{"formula": "NiCu", "sg": "P-6m2", "xc": "DFT (PBEsol)", "lattice parameter a [Å]": 2.467, "c-axis length [Å]": 4.095, "mass density [g/cm³]": 9.402, "average nearest-neighbor distance [Å]": 2.467, "smallest interatomic separation [Å]": 2.467}
{"formula": "ordered Al0.5Ga0.5As", "sg": "P4/mmm", "xc": "DFT (PBE)", "lattice parameter a [Å]": 3.788, "c-axis length [Å]": 5.355, "mass density [g/cm³]": 5.329, "average nearest-neighbor distance [Å]": 2.677, "smallest interatomic separation [Å]": 2.677}
{"formula": "MgCuP", "sg": "Pnma", "lab value": "a = 6.532, b = 3.835, c = 7.17 Å (X-ray diffraction, on the paper's own axes)", "xc": "DFT (PBE)", "lattice parameter a [Å]": 6.529, "length of lattice vector b [Å]": 3.851, "c-axis length [Å]": 7.147}
{"formula": "Zr3SiO8", "sg": "P-43m", "xc": "DFT (PBEsol)", "lattice parameter a [Å]": 5.011}